Computed values

When wolframite InNbO4 (2 GPa) is calculated with r2SCAN+D3(BJ), the volume per atom is 11.9 A^3/atom. Experiment gives InNbO4 (P2/c) at ambient pressure a volume of 11.96 Å³/atom (diffraction).